Ba2ZrTiO6 (Amm2), +3% biaxial strain in the (001) plane, other dimensions held / HSE06 / computed band gap: 4.30 eV; vs observed: unstrained Ba2ZrTiO6 (alloy, Pm-3m): band gap = 3.3 eV (diffuse reflectance)